Simulation summary

formula  symmetry  case  lab value  functional  mean atomic volume [Å³/atom]
Fe2O3  R-3c  -  Fe2O3 (C2/c): volume = 10.07 Å³/atom (293 K, diffraction)  rigid-ion Morse (force field)  9.5
LuTiSi  P4/nmm  -  -  PBEsol+U  18.9
lithium aluminum bromide  Cmmm  -  -  PBE+D3(BJ)  24.5
Ag2Li  P2/m  uniaxially strained by +0.5% along [010]  -  SevenNet-l3i5 (machine-learned potential)  16.8